{"compound": "MgPb4SSe4", "space_group": "I4/m", "method": "hybrid DFT (HSE06)", "volume [Å³ per atom]": 27.2}
{"compound": "Ba₂WCuO₆", "space_group": "I4/mmm", "system": "-1% (001) biaxial strain", "experiment": "unstrained Ba2WCuO6 (I4/m): volume = 13.37 Å³/atom (diffraction)", "method": "SevenNet-0 (machine-learned potential)", "volume [Å³ per atom]": 14.0}
{"compound": "TiAu₂Ag₆", "space_group": "C2/m", "method": "hybrid DFT (HSE06)", "volume [Å³ per atom]": 17.4}
{"compound": "K₂Sb₂SSe₃", "space_group": "P1", "system": "under an applied pressure of 2 GPa", "method": "DFT (r2SCAN)", "volume [Å³ per atom]": 29.4}
{"compound": "m-HfO₂", "experiment": "volume = 11.53 Å³/atom (diffraction)", "method": "DFT (r2SCAN)", "volume [Å³ per atom]": 11.4}
{"compound": "ordered Hf₀.₅Zr₀.₅B₂", "space_group": "P6/mmm", "system": "-3% (101̄0) biaxial strain", "method": "r2SCAN+D3(BJ)-ATM", "volume [Å³ per atom]": 9.5}
{"compound": "W₃Te₄", "space_group": "P6₃/m", "method": "hybrid DFT (HSE06)", "volume [Å³ per atom]": 23.8}
{"compound": "InSbSeTe₂", "space_group": "R3m", "system": "under an applied pressure of 6 GPa", "method": "rev-vdW-DF2", "volume [Å³ per atom]": 26.8}
{"compound": "WInOBr4", "space_group": "C2/m", "method": "rev-vdW-DF2", "volume [Å³ per atom]": 25.8}
{"compound": "Li₂PtBr₆", "space_group": "Fm3̄m", "method": "DFT (r2SCAN)", "volume [Å³ per atom]": 28.9}
{"compound": "TiTaWCo", "space_group": "F4̄3m", "method": "DFT (r2SCAN)", "volume [Å³ per atom]": 14.9}
{"compound": "Pb₂Sn₂AsSb₃", "space_group": "C2/m", "method": "DFT-PBEsol", "volume [Å³ per atom]": 28.1}
{"compound": "NiFe", "space_group": "Pm3̄m", "experiment": "NiFe (P4/mmm): volume = 11.49 Å³/atom (diffraction)", "method": "PET-OMat-S (machine-learned potential)", "volume [Å³ per atom]": 11.4}
{"compound": "Al₂Se₃", "space_group": "Pna2₁", "system": "under an applied pressure of 6 GPa", "experiment": "Al2Se3 (Cc) at ambient pressure: volume = 24.63 Å³/atom (diffraction)", "method": "PET-MAD-S 1.6 (machine-learned potential)", "volume [Å³ per atom]": 20.2}
{"compound": "RhPtAgAl", "space_group": "F4̄3m", "system": "under an applied pressure of 5 GPa", "method": "DFT-PBEsol", "volume [Å³ per atom]": 14.5}
{"compound": "AcCd2BiO6", "space_group": "R3", "system": "R3 order with 71% unlike pairs", "method": "hybrid DFT (HSE06)", "volume [Å³ per atom]": 15.2}
{"compound": "LaYScGaC", "space_group": "Pmmm", "system": "-1.6% (001) biaxial strain", "method": "DFT (r2SCAN)", "volume [Å³ per atom]": 22.4}
{"compound": "Ta₃TiRh₄Cu₁₆", "space_group": "P4̄3m", "method": "SevenNet-l3i5 (machine-learned potential)", "volume [Å³ per atom]": 12.8}
{"compound": "V₃Rh₂Pt", "space_group": "P4/mmm", "method": "hybrid DFT (HSE06)", "volume [Å³ per atom]": 13.4}
{"compound": "MnCoCd₂", "space_group": "P4/mmm", "method": "hybrid DFT (HSE06)", "remark": "doubtful", "volume [Å³ per atom]": 17.4}
{"compound": "FeAl", "space_group": "R3̄m", "experiment": "FeAl (Pm-3m): volume = 12.32 Å³/atom (diffraction)", "method": "MACE-MPA-0 (machine-learned potential)", "remark": "not the ground state", "volume [Å³ per atom]": 12.7}
{"compound": "Ni₂CoGe", "space_group": "F4̄3m", "method": "DFT-PBEsol", "volume [Å³ per atom]": 11.0}
{"compound": "RbKLi₂Cd₂Te₄", "space_group": "C222", "method": "MACE-MPA-0 (machine-learned potential)", "volume [Å³ per atom]": 33.4}
{"compound": "LiVIrAl", "space_group": "F-43m", "method": "DFT-PBEsol", "volume [Å³ per atom]": 13.0}
{"compound": "Pt₄Ag₃Sn", "space_group": "I4/mmm", "system": "+2.4% (110) biaxial strain", "method": "DFT-PBEsol", "volume [Å³ per atom]": 16.5}
{"compound": "Gd3O", "space_group": "P6322", "method": "hybrid DFT (HSE06)", "volume [Å³ per atom]": 24.3}
{"compound": "Ba₄AlInSn₂Bi₂", "space_group": "Pm", "method": "DFT-PBEsol", "volume [Å³ per atom]": 36.5}
{"compound": "Ge₂Si₁₁C", "space_group": "Imm2", "system": "under an applied pressure of 3 GPa", "method": "DFT-PBEsol", "volume [Å³ per atom]": 18.2}
{"compound": "AuGeSb", "space_group": "P2₁3", "method": "BEEF-vdW", "volume [Å³ per atom]": 23.8}
{"compound": "VSnPtTe₆", "space_group": "Cm", "method": "DFT-PBEsol", "volume [Å³ per atom]": 26.6}
{"compound": "Pd₄Ag₂Hg", "space_group": "Immm", "method": "hybrid DFT (HSE06)", "volume [Å³ per atom]": 16.4}
{"compound": "Mn₃Sn", "space_group": "P6₃/mmc", "system": "under an applied pressure of 2 GPa", "method": "DFT (r2SCAN)", "remark": "doubtful", "volume [Å³ per atom]": 16.0}